Calculated properties

Calculations on body-centered cubic Ta(001) surface (4.9 Å film) with GGA-PBEsol yield a near-Fermi-level density of states (DOS, window half-width ≈ 0.2 eV) of 0.779 states/eV per atom.
With GGA-PBEsol, we obtain for the (0001) surface of Nb-Ru compound NbRu3 [#194] (8.7 Å film) a near-Fermi-level density of states (DOS, window half-width ≈ 0.2 eV) of 0.972 states/eV per atom.
With r2SCAN+rVV10, we obtain for the (100) surface of BaIrNiSi2 [I-4m2] (4.0 Å film) (remark: doubtful) a near-Fermi-level density of states (DOS, window half-width ≈ 0.2 eV) of 0.595 states/eV per atom.
With GGA-PBEsol, we obtain for the Mg-Au-Zn-Al compound MgAu2ZnAl [#156] a near-Fermi-level density of states (DOS, window half-width ≈ 0.2 eV) of 0.256 states/eV per atom.
With HSE03, we obtain for ThCr2Si2-type RbCo2Se2 [#139] a near-Fermi-level density of states (DOS, window half-width ≈ 0.2 eV) of 0.149 states/eV per atom, a spin polarisation in the vicinity of the Fermi level of -100 % and a largest on-site spin moment of 2.330 Bohr magnetons. In experiments on it, the ordered moment is 0.59 μB (single crystal, for Co, SQUID-VSM magnetisation).
Calculations on a free-standing 2D crystal of PtNb2S4Se2 [#12] (2 layers) with rVV10 yield a near-Fermi-level density of states (DOS, window half-width ≈ 0.2 eV) of 0.189 states/eV per atom.
Calculations on a (11-20)-oriented film of zirconium indium nitride Zr2InN (about 10 Å thick (on the ordered crystal's own axes), with Bi for the outermost In) with r²SCAN yield a near-Fermi-level density of states (DOS, window half-width ≈ 0.2 eV) of 0.451 states/eV per atom.
With HSE, we obtain for the (010) surface of barium silicide BaSi [#62] (6.1 Å film) a near-Fermi-level density of states (DOS, window half-width ≈ 0.2 eV) of 0.820 states/eV per atom.
Calculations on the (10-10) surface of Ti2Co3Ge [P63/mmc] (12.5 Å film) with LDA yield a near-Fermi-level density of states (DOS, window half-width ≈ 0.2 eV) of 1.157 states/eV per atom.
With HSE, we obtain for the (100) surface of Zn-Al compound ZnAl [#129] (12.7 Å film) a near-Fermi-level density of states (DOS, window half-width ≈ 0.2 eV) of 0.296 states/eV per atom.
With r²SCAN, we obtain for the (10-10) surface of niobium molybdenum silicide NbMoSi [#189] (6.0 Å film) a near-Fermi-level density of states (DOS, window half-width ≈ 0.2 eV) of 0.640 states/eV per atom.
Calculations on the (010) surface of Ru2Co2NiAl5 [Amm2] (8.1 Å film) with r²SCAN yield a near-Fermi-level density of states (DOS, window half-width ≈ 0.2 eV) of 0.471 states/eV per atom, a spin polarisation in the vicinity of the Fermi level of 14.74 % and a largest on-site spin moment of 1.423 Bohr magnetons.